First-principles data

lanthanum stannate (P2<sub>1</sub>/c, No. 14); DFT-HSE06; theoretical E<sub>g</sub> 3.60 eV [lab value: La2Sn2O7 (pyrochlore, Fd-3m): band gap = 4.3 eV]
Tl<sub>24</sub>Mg<sub>3</sub>CdCl<sub>32</sub> (Pm-3m, No. 221); HSEsol; theoretical E<sub>g</sub> 3.19 eV
PbMg<sub>8</sub>Cd<sub>7</sub>O<sub>16</sub> (P-1, No. 2); DD-RSH-CAM with spin-orbit coupling; theoretical E<sub>g</sub> 3.07 eV
WRu2Be (Fm-3m); DFT-r2SCAN; theoretical E<sub>g</sub> 0.00 eV
La<sub>12</sub>Ga<sub>20</sub>O<sub>47</sub>Se (P1, No. 1); DD-RSH-CAM with r2SCAN's spin-orbit coupling; theoretical E<sub>g</sub> 4.54 eV
ditellurium pentoxide (P2<sub>1</sub>, No. 4); G0W0 with spin-orbit coupling; theoretical E<sub>g</sub> 3.94 eV
NaBiW2O8 (I-4); HSE06+D3; theoretical E<sub>g</sub> 4.19 eV [lab value: NaBiW2O8 (alloy, I41/a): band gap = 3.47 eV (optical absorption)]
Ag<sub>2</sub>In<sub>2</sub>TeSe<sub>3</sub> (C2, No. 5); DFT-HSE06; theoretical E<sub>g</sub> 0.93 eV
BiMg<sub>2</sub>O<sub>2</sub>(PO<sub>4</sub>) (Cmcm, No. 63); DD-r2SCANH with spin-orbit coupling; theoretical E<sub>g</sub> 6.05 eV
MgIn<sub>2</sub>SnO<sub>6</sub> (R3, No. 146); an optimally tuned hybrid with spin-orbit coupling; theoretical E<sub>g</sub> 4.12 eV
Sc<sub>11</sub>Ga<sub>20</sub>NbO<sub>48</sub> (F222, No. 22); DFT-HSE06; theoretical E<sub>g</sub> 2.29 eV
Lu3Co2Al3 (Cmcm); DFT-r2SCAN; theoretical E<sub>g</sub> 0.00 eV